Computed values

r²SCAN+rVV10 run on BaIn2Te4 [Cccm] finished: ΔEf = -0.9 eV per atom
r2SCAN run on AgMg2GaS4 [I-42m], (110) surface finished: surface energy = 0.6 J/m²
the study of doping limits (r²SCAN, against HSE06's band edges) run on Cs2Ti2O5 [C2/m, No. 12] finished: VBM-referenced Fermi energy at the hole-doping limit = 1.21 eV
r2SCAN run on TiTaC2 [P4/mmm, No. 123] finished: cell volume per atom = 11 Å³ per atom
r2SCAN run on PdAu [I4_1/amd, No. 141], (112) facet finished: work function = 5.3 eV
r2SCAN run on stillwellite-type BaBPO5 finished: cell volume per atom = 13 Å³ per atom; vs observed: volume 12.77 Å³/atom (diffraction)
r2SCAN run on LiSrYMg3N4 [P2_1/m, No. 11] finished: calculated E_gap = 2.3 eV
r²SCAN+rVV10 run on BeAlO2(OH) [R3m] finished: D_calc = 3.20 g/cm^3, formation energy with respect to competing phases = 27 meV atom⁻¹, energy of cohesion = 5.77 eV per atom
r2SCAN run on Hf3Pd4As4 [Pm, No. 6], (100) facet (remark: on the first side of (100), with the saddle 1.05 eV below the gas) finished: activation barrier Ea for dissociative adsorption of H2S(g) calculated with the r2SCAN functional = 0.00 eV
r2SCAN run on Sc3B4Br [P-6m2, No. 187] finished: D_calc = 4.30 g/cm^3, formation energy with respect to competing phases = 80 meV atom⁻¹, energy of cohesion = 5.73 eV per atom, electronic density of states at the Fermi level N(EF) = 0.30 per eV per atom
r2SCAN run on Sr2La3In2TaO12 [P-1] finished: D_calc = 6.77 g/cm^3, formation energy with respect to competing phases = 48 meV atom⁻¹, energy of cohesion = 6.16 eV per atom
r2SCAN run on LiTa3Os4 [I4_1/amd, No. 141], (103) facet finished: work function = 4.4 eV